Computed values

| Formula | Space group | System | Functional | Remark | Result | experiment |
|---|---|---|---|---|---|---|
| wurtzite MnO | P63mc | - | r2SCAN+U | - | atomic volume 13.3 Å³ per atom | volume = 13.26 Å³/atom (diffraction) |
| Mg2RuCl6 | C2/m | H interstitial (H_i) | r2SCAN+rVV10, against HSE06's band edges | - | donor energy level below the bottom of the conduction band 2.73 eV; acceptor ionization energy ΔE_A from the valence band edge 2.04 eV; depth ΔE of the deepest defect level from the closer of E_c and E_v 1.60 eV; formation energy of H_i⁺ at the VBM 1.02 eV | - |
| BeS | R3m | (0001) surface | DFT (r2SCAN) | may be polar | specific surface energy 0.91 J m-2 | - |
| K3Ni2TaO6 | C2/m | - | r2SCAN+U | the magnetic order is undecided | maximum local magnetic moment 1.70 μB; saturation magnetisation μ_0M_s 0.30 T; E(lowest non-FM order) − E(FM) 0.0 meV per magnetic atom | - |
| Aurivillius-phase SrBi2Ta2O9 | Cmc21 | - | DFT (r2SCAN) | - | formation enthalpy -2.60 eV atom⁻¹ | - |
| Ba3Au3C16 | Pmm2 | - | r2SCAN+rVV10 | - | formation enthalpy -0.21 eV atom⁻¹ | - |
| Hf2Sn4Ta2O13 | P1 | - | hybrid DFT (HSE06) | - | calculated energy gap 2.23 eV | - |
| KCuMgSnS4 | P31 | - | hybrid DFT (HSE06) | - | formation enthalpy -0.92 eV atom⁻¹ | - |